{"compound": "Ba2O6TlV", "space_group": "No. 87", "system": "at the lattice parameters of Ba2TlNbO6", "method": "PBEsol", "remark": "without LO-TO splitting", "top optical phonon [cm-1]": 658}
{"compound": "AsCuGa2S2", "space_group": "No. 119", "system": "under uniaxial strain of +1% in the [100] direction", "method": "PBEsol", "remark": "without LO-TO splitting", "top optical phonon [cm-1]": 341}
{"compound": "ordered Sn0.125Ge0.25Si0.625", "space_group": "No. 25", "method": "PBEsol", "remark": "without LO-TO splitting", "top optical phonon [cm-1]": 460}
{"compound": "vacancy-ordered double perovskite Cs2I6Pt", "observed": "highest zone-centre phonon = 180 cm⁻¹ (powder, far-infrared ATR-FTIR)", "method": "PBEsol", "remark": "without LO-TO splitting", "top optical phonon [cm-1]": 181}
{"compound": "In4N3As", "space_group": "P3m1", "method": "r2SCAN", "remark": "without LO-TO splitting", "top optical phonon [cm-1]": 540}
{"compound": "Cu4RbS3", "space_group": "No. 123", "method": "PET-OMAD-S (machine-learned potential)", "remark": "without LO-TO splitting", "top optical phonon [cm-1]": 289}
{"compound": "FeNb2", "space_group": "No. 164", "method": "HSE12s", "remark": "doubtful: a missing or small moment may come from starting with too little spin, or none; without LO-TO splitting", "top optical phonon [cm-1]": 259}
{"compound": "Cu2Ir", "space_group": "No. 164", "method": "HSE06", "remark": "without LO-TO splitting", "top optical phonon [cm-1]": 237}
{"compound": "ordered Ga0.75Al0.25As", "space_group": "No. 156", "method": "PBEsol", "remark": "without LO-TO splitting", "top optical phonon [cm-1]": 364}
{"compound": "GaIn2Na3O6", "space_group": "No. 12", "system": "at the lattice parameters of Ag3In2GaO6", "method": "r2SCAN", "remark": "without LO-TO splitting", "top optical phonon [cm-1]": 599}
{"compound": "A15 PtTi3", "system": "+2% (111) biaxial strain", "method": "LDA", "remark": "without LO-TO splitting", "top optical phonon [cm-1]": 315}
{"compound": "HfInIrRh", "space_group": "No. 119", "method": "HSE06", "remark": "without LO-TO splitting", "top optical phonon [cm-1]": 186}